Computed values

compound; space group; case; functional; remark; result; measured
KSrCO3F(11-20) surface; P-6m2, #187; 10.5 Å film; r2SCAN+D3(BJ)-ATM; -; ionization potential (IP) 5.7 eV; -
SrCO3 (strontium carbonate); Pnma, #62; -; PBEsol+D3(BJ); doubtful: it relaxed to a cell whose proportions differ from the given one's by over 8%; atomic volume 14 A^3/atom; volume = 12.84 Å³/atom (diffraction)
Ga2Al2PAs3; P-4m2, #115; under +0.5% of biaxial strain in the (001) plane (on the ordered crystal's own axes); r2SCAN+D3(BJ); -; "calculated largest Eg near the Fermi energy 1.616 eV; calculated gap between the highest occupied and lowest unoccupied levels 1.616 eV"; -
Y2Pd2Pb; P4/mbm; neutral Pd interstitial, 30-atom cell, from the pure elements; GGA-PBEsol; -; defect formation energy 0.6 eV; -